portlandite Ca(OH)2: theory against experiment

Bulk modulus
- calculated, BEEF-vdW: 23.8 GPa
- calculated, r2SCAN+D3: 42.7 GPa
- calculated, vdW-DF3-opt2: 40 GPa
- calculated, HSE06+D3: 42.1 GPa
- calculated, PBE0: 28.7 GPa
- calculated, PBE: 27.6 GPa
- calculated, r2SCAN+D4: 40.8 GPa
- calculated, r2SCAN: 38 GPa
- calculated, BLYP, Reuss's bound, as under hydrostatic pressure: 13.5 GPa
- calculated, PBEsol: 38.6 GPa
- calculated, SCAN, Reuss's bound, as under hydrostatic pressure: 42.6 GPa
- calculated, B3LYP, Reuss's bound, as under hydrostatic pressure: 16.8 GPa
- calculated, r2SCAN0, Reuss's bound, as under hydrostatic pressure: 31.4 GPa
- calculated, optB88-vdW, Reuss's bound, as under hydrostatic pressure: 35.1 GPa
- measured: 32.4 GPa (trigonal portlandite (brucite group), single crystal, Brillouin spectroscopy)
- measured: 33 GPa
- measured: 37.8 GPa (powder, static compression)

Lattice constant c
- calculated, revTPSS: 4.903 Å
- calculated, optB86b-vdW: 4.807 Å
- calculated, r2SCAN+D3: 4.766 Å
- calculated, LDA: 4.617 Å
- calculated, r2SCANh: 4.846 Å
- calculated, vdW-DF-cx: 4.798 Å
- calculated, PBEsol: 4.766 Å
- calculated, HSE06: 4.983 Å
- calculated, PBE0: 4.977 Å
- calculated, r2SCAN: 4.837 Å
- calculated, AM05: 4.894 Å
- calculated, PBE: 5.002 Å
- calculated, BLYP: 5.211 Å
- calculated, HSE06+D3: 4.749 Å
- measured: 4.94 Å (C6)
- measured: 4.906 Å (portlandite)
- measured: 4.918 Å (hexagonal, powder, phase in biochar gasified at 700 C, XRD Rietveld refinement)
- measured: 4.93 Å (CdI2 type (C6))

Young's modulus
- calculated, revPBE+D3: 63.2 GPa
- calculated, HSEsol: 54.9 GPa
- calculated, LDA: 65.64 GPa
- calculated, revPBE: 27.9 GPa
- calculated, vdW-DF3-opt2: 59.1 GPa
- calculated, r2SCAN+D3: 62.9 GPa
- calculated, optB86b-vdW: 58.3 GPa
- calculated, r2SCAN: 57 GPa
- calculated, PBE0: 46.8 GPa
- calculated, BEEF-vdW: 40.9 GPa
- calculated, PBE+D3: 58.2 GPa
- calculated, BLYP: 35.2 GPa
- calculated, PBEsol: 54 GPa
- calculated, PBE: 43.4 GPa
- measured: 51.4 GPa (single crystal, Brillouin scattering)